DFT results

monoclinic GeSi2 in Cm, monoclinic was studied in DFT (PBE), where its calculated energy band gap equals 0.54 eV. Within HSE06@PBE, Na3LiZn2S4 in Imm2 is found to have a calculated energy band gap of 2.58 eV. Within DFT (PBEsol), trigonal Au2BiScO4 in P-3m1, trigonal (+1.5% biaxial strain parallel to (0001)) is found to have a calculated energy band gap of 0.99 eV. orthorhombic NbWMo3 in Fmm2, orthorhombic was studied in DFT (r2SCAN), where its calculated energy band gap equals 0.00 eV. Within HSE06@PBE, hexagonal GaN (under uniaxial strain of +1% in the [1-100] direction) is found to have a calculated energy band gap of 2.86 eV. Experiment gives unstrained GaN (wurtzite, P63mc) a band gap of 3.39 eV (298 K). rhombohedral B2CS in R3m, rhombohedral (+2.4% biaxial strain parallel to (11-20)) was studied in PBE0@PBE, where its calculated energy band gap equals 2.47 eV. monoclinic GaAl5N6 in Pm, monoclinic was studied in PBE0@PBE, where its calculated energy band gap equals 5.12 eV. InGaAlN3 in Imm2 was studied in HSE06@PBE, where its calculated energy band gap equals 2.22 eV. Within GLLB-SC, tetragonal LiInO2 is found to have a calculated energy band gap of 3.55 eV. In experiments on it, the optical gap is 4.0 eV (from a Tauc plot, at an unstated temperature, by diffuse reflectance, on a powder). An isolated sheet of Bi2Se2Te (in-plane ε_xx = ε_yy = +0.75%) was studied in HSE06@PBE, where its calculated energy band gap equals 1.54 eV. trigonal HfZrNbN3 in P-3m1, trigonal (-3% biaxial strain parallel to (0001)) was studied in DFT (PBEsol), where its calculated energy band gap equals 0.00 eV. Within DFT (PBEsol), YAlO3 in R32 (-1% biaxial strain in the (0001) plane) is found to have a calculated energy band gap of 4.37 eV.